Calculated properties

At the HSE level, monoclinic HoCrO4Cl [C2/m, monoclinic] (remark: 4f levels left out) shows a calculated E_gap of 2.40 eV.
At the G0W0 with spin-orbit coupling level, orthorhombic CsAuTe [Pmma, orthorhombic] shows a calculated E_gap of 2.27 eV.
In the lab, Cu2GaAlTe4 (alloy, I-42d) shows a band gap of 1.45 eV (nanostructure). At the DD-r²SCANH with spin-orbit coupling level, tetragonal Cu2GaAlTe4 [I-4, tetragonal] shows a calculated E_gap of 1.35 eV.
At the HSE level, rhombohedral CdInPSe [R3m, rhombohedral] shows a calculated E_gap of 1.30 eV.
According to r²SCANh, triclinic Ti7GeNb8Sb8O48 [P1, triclinic] has a calculated E_gap of 3.32 eV.
At the r²SCAN+rVV10 level, orthorhombic Zr5Ge2Te2 [Cmce, orthorhombic] shows a calculated E_gap of 0.00 eV.
At the HSE level, tetragonal CaSmAlO4 [I4mm, tetragonal] (remark: 4f levels left out) shows a calculated E_gap of 4.90 eV.
At the r²SCAN+rVV10 level, hexagonal aluminium monosulfide [P6_3/mmc, hexagonal] shows a calculated E_gap of 1.69 eV.
At the HSE level, monoclinic Zn24V15O60(AsO4) [Cm, monoclinic] shows a calculated E_gap of 4.33 eV.
When Pb2VO2(SeO3)2Cl (monoclinic) is measured, the band gap is 2.41 eV. At the HSE level, Pb2VO2(SeO3)2Cl [P21] shows a calculated E_gap of 2.49 eV.
At the DD-RSH-CAM with spin-orbit coupling level, tetragonal Cu2InBSe4 [I-4, tetragonal] shows a calculated E_gap of 2.01 eV.
According to HSE, β-NaFeO2-type cadmium germanium nitride has a calculated E_gap of 2.24 eV.
At the r²SCAN+rVV10 level, tetragonal NaGaTe2 [I4/mcm, tetragonal] shows a calculated E_gap of 0.48 eV.
According to HSE, Cs2Te5 [C2/m] has a calculated E_gap of 1.15 eV.
According to HSE, Hg6Tl2Te [Fmmm] has a calculated E_gap of 0.00 eV.
According to r²SCAN+rVV10, tetragonal LiMg2GaTe4 [I-42m, tetragonal] has a calculated E_gap of 2.18 eV.
When LiSi2N3 (Cmc21) is measured, the band gap is 6.4 eV (powder). At the an optimally tuned hybrid level, orthorhombic LiSi2N3 [Cmc2_1, orthorhombic] shows a calculated E_gap of 7.43 eV.
At the r²SCAN level, orthorhombic Ti2FeRu2Rh3B2 [Pbam, orthorhombic] shows a calculated E_gap of 0.00 eV.
At the G0W0 with spin-orbit coupling level, CaCdSe2 [P-4m2] shows a calculated E_gap of 3.03 eV.
According to HSE, SrHf(BO3)2 [R-3] has a calculated E_gap of 7.09 eV.
At the r²SCAN level, Ni28Si42N [P1] (no spin) shows a calculated E_gap of 0.00 eV.
According to HSE, rhombohedral Ho3RhO6 [R-3, rhombohedral] (remark: 4f levels left out) has a calculated E_gap of 3.86 eV.
In the lab, SrTi0.8Zr0.2O3 (alloy, Pm-3m) shows a band gap of 3.19 eV (nanostructure, UV-visible absorption onset). According to HSE, Sr5ZrTi4O15 [R-3m] has a calculated E_gap of 3.52 eV.
According to HSE, orthorhombic C4N6 [Cmce, orthorhombic] has a calculated E_gap of 3.00 eV.
According to HSE, orthorhombic NaGe2N3 [Cmc2_1, orthorhombic] has a calculated E_gap of 4.04 eV.
At the HSE level, tetragonal SrAu2F8 [I422, tetragonal] shows a calculated E_gap of 4.38 eV.
According to HSE, MoBe3Cd4Sn8P16 [I-4] has a calculated E_gap of 0.53 eV.
At the r²SCAN level, cubic HoZrAl4 [F-43m, cubic] (remark: 4f levels left out) shows a calculated E_gap of 0.00 eV.
According to HSE, monoclinic SrMo2O4(AsO4)2 [P2_1/c, monoclinic] has a calculated E_gap of 4.41 eV.
At the r²SCANh level, Ba7CaZn16O24 [Fmmm] shows a calculated E_gap of 2.90 eV.
According to r²SCAN+rVV10, orthorhombic CsLaMgTe3 [Cmcm, orthorhombic] has a calculated E_gap of 2.19 eV.
When Cu2CdSnS4 (stannite, I-42m) is measured, the band gap is 1.29 eV (direct). At the HSE level, orthorhombic CCdTS [Pmn2_1, orthorhombic] shows a calculated E_gap of 1.14 eV.